With DFT (LDA), we obtain for 15R-ZnS (uniaxial [1-100] strain of -4.5%, laterally clamped) a calculated band-gap energy of 2.49 eV. When unstrained ZnS (phase not stated) is measured, the band gap is 3.54 eV (300 K, direct).
Calculations on V4Cr [R-3m] with DFT (LDA) yield a V/N of 12.1 Å3/atom.
With DFT (LDA), we obtain for Ca₂SiTe₄ [#121] a CBM effective mass of 0.58 mₑ.
Calculations on Sr₂IrCd [#8] with optB88-vdW yield a V/N of 34.6 Å3/atom.
Calculations on Ba₄AsSe₂Br [#10] with DFT (LDA) yield a calculated band-gap energy of 0.35 eV.
With DFT-PBEsol, we obtain for YSc₄InN₆ [#156] a mh* (harmonic average over directions) of 0.394 mₑ, a Hill shear modulus of 131.9 GPa, an isotropic Young's modulus in the Voigt–Reuss–Hill (VRH) scheme of 323.9 GPa, a C11 of 391.9 GPa and a C12 of 108.3 GPa.
With DFT-PBEsol, we obtain for Nb₂W [#164] a V/N of 16.7 Å3/atom.
Calculations on LaOI [#129] with r2SCAN+D3(BJ) yield a V/N of 26.3 Å3/atom. In experiments on it, the volume is 26.12 Å³/atom (diffraction).
Calculations on CuGaZn [#129] with r2SCAN+SOC yield a DOS near EF (about ±0.2 eV) of 0.306 states/eV per atom.
Calculations on NiAsTe [#31] with r2SCAN+rVV10 yield an enthalpy of formation of -0.22 eV/atom.
With DFT-PBEsol, we obtain for Ta2NbB6 [P6/mmm] a resistivity ρ at 300 K of 10.1 μΩ cm.
Calculations on SrMgCuSi₂ [#119] (at the lattice parameters of SrMgAuSi₂) with HISS+SOC yield a DOS near EF (about ±0.2 eV) of 0.182 states/eV per atom.
With r2SCAN+D3(BJ), we obtain for Li₆Br₂ICl₃ [#1] (remark: doubtful: it includes the strain energy of another functional's geometry) a mixing energy relative to Li₃BrI₂ and Li₃BrCl₂ in the Imm2 structure of 10.21 meV/atom.
With DFT (r2SCAN), we obtain for Zr₄CN [#119] a resistivity ρ at 300 K of 30.5 μΩ cm.
Calculations on Ag₇In [#225] with DFT (LDA) yield a DOS near EF (about ±0.2 eV) of 0.203 states/eV per atom.
Calculations on Y₂Se₃ [#167] with DFT (LDA) yield a calculated direct gap Eg,dir of 2.075 eV.
With revTPSS, we obtain for AgCuAl₂ [#160] a DOS near EF (about ±0.2 eV) of 0.363 states/eV per atom.
With hybrid DFT (HSE06), we obtain for ScZnPO [#129] (at the lattice parameters of YZnPO) a calculated direct gap Eg,dir of 1.683 eV.
With PET-OMAD-S (machine-learned potential), we obtain for In5As2Sb3 [I-4m2] a B0 of 46 GPa.
With DFT (r2SCAN), we obtain for V₂Pt₃Ir₃ [#187] a V/N of 14.2 Å3/atom.
With DFT-PBEsol, we obtain for Sr₂AgSb [#166] a V/N of 29.9 Å3/atom.
Calculations on Cu4SiGeS6 [Cm] with TASK (remark: doubtful: the gap is so narrow that the bands may be inverted) yield a CBM effective mass of 0.42 mₑ.
With hybrid DFT (HSE06), we obtain for Sr2Ag3In [Cm] a B0 of 38 GPa.
With PET-OMAD-S (machine-learned potential), we obtain for Ni₃Sn [#194] ((0001) biaxial strain, ε∥ = +1.6%, ε⊥ = 0) (remark: without LO-TO splitting) a maximum zone-center phonon frequency (no LO-TO splitting) of 262 1/cm.